DFT results

According to MACE-MPA-0 (machine-learned potential), ordered CdS$_{0.5}$Te$_{0.5}$ (space group R-3m, rhombohedral) has a mean atomic volume of 24.8 Å3/atom.
At the PBE level, beta-Co (remark: doubtful) shows a mean atomic volume of 10.3 Å3/atom. When it is measured, the volume is 11.13 Å³/atom (diffraction).
According to GFN1-xTB (tight binding), 2H-AlP has a mean atomic volume of 21.5 Å3/atom.
At the r2SCAN+SOC level, NbBiLi$_2$O$_6$ (space group P4/m, tetragonal) (at 16 GPa) shows a mean atomic volume of 11.0 Å3/atom.
According to MACE-MPA-0 (machine-learned potential), ordered Ge$_{0.25}$Si$_{0.75}$ (space group P-4m2, tetragonal) has a mean atomic volume of 21.1 Å3/atom.
According to LDA, IrCoAl2 (space group Fm-3m) has a mean atomic volume of 12.2 Å3/atom.
According to PBEsol, Ti$_3$WSi$_2$Ge$_2$ (space group Pm, monoclinic) has a mean atomic volume of 15.1 Å3/atom.
According to AM05, CuInW2O8 (space group C2/c) (+0.5% biaxial strain in the (001) plane) has a mean atomic volume of 11.7 Å3/atom. In the lab, unstrained CuInW2O8 (C2/c) shows a volume of 11.68 Å³/atom (diffraction).
At the GFN1-xTB (tight binding) level, BN (space group Fmm2, orthorhombic) (-0.75% isotropic strain within the (010) plane) shows a mean atomic volume of 9.2 Å3/atom. In experiments on unstrained BN (F-43m), the volume is 5.91 Å³/atom (diffraction).
According to PET-OMat-S (machine-learned potential), ordered CdSe$_{0.5}$Te$_{0.5}$ (space group P3m1, trigonal) (+1.6% isotropic strain within the (0001) plane) has a mean atomic volume of 33.7 Å3/atom.
At the vdW-DF2 level, Hf$_3$GeO$_8$ (space group C2/m, monoclinic) shows a mean atomic volume of 12.6 Å3/atom.
According to rigid-ion Morse (force field), rock-salt BaO (space group Fm-3m) (at 1 GPa) has a mean atomic volume of 20.5 Å3/atom.
At the PBE level, ordered Sn$_{0.2}$Si$_{0.8}$ (space group R-3m, rhombohedral) shows a mean atomic volume of 23.2 Å3/atom.
According to r2SCAN, ordered Mg$_{0.5}$Hg$_{0.5}$Te (space group Fd-3m, cubic) has a mean atomic volume of 27.7 Å3/atom.
According to LDA, body-centered cubic Ru has a mean atomic volume of 13.6 Å3/atom. Experimentally, Ru (P63/mmc) has a volume of 13.55 Å³/atom (diffraction).
According to EAM (force field), delta-Al$_3$Pd$_2$ has a mean atomic volume of 17.7 Å3/atom.
At the PBE level, MgGa2SiO6 (space group P-6m2) shows a mean atomic volume of 10.4 Å3/atom.
At the PBE level, ordered CdBr$_{1.5}$I$_{0.5}$ (space group P-6m2, hexagonal) shows a mean atomic volume of 37.9 Å3/atom.
At the MACE-MPA-0 (machine-learned potential) level, Ti$_2$CO$_2$ (space group I-4m2, tetragonal) shows a mean atomic volume of 15.5 Å3/atom.
According to PBEsol, TiHfPb$_2$O$_6$ (space group R3m, rhombohedral) has a mean atomic volume of 13.1 Å3/atom.
According to revPBE, Mn4FeNiB4 (space group C2/m) (remark: doubtful) has a mean atomic volume of 9.2 Å3/atom.
According to PBE, ZrHfGe$_2$O$_8$ (space group P2, monoclinic) (+0.5% isotropic strain within the (100) plane) has a mean atomic volume of 12.9 Å3/atom.
According to MACE-MPA-0 (machine-learned potential), Ag$_4$AsF (space group R-3m, rhombohedral) (at 10 GPa) has a mean atomic volume of 16.0 Å3/atom.
According to r2SCAN+D4, ordered Sb$_2$S$_{1.5}$Te$_{1.5}$ (space group C2/m, monoclinic) (+2% isotropic strain within the (001) plane) has a mean atomic volume of 30.4 Å3/atom.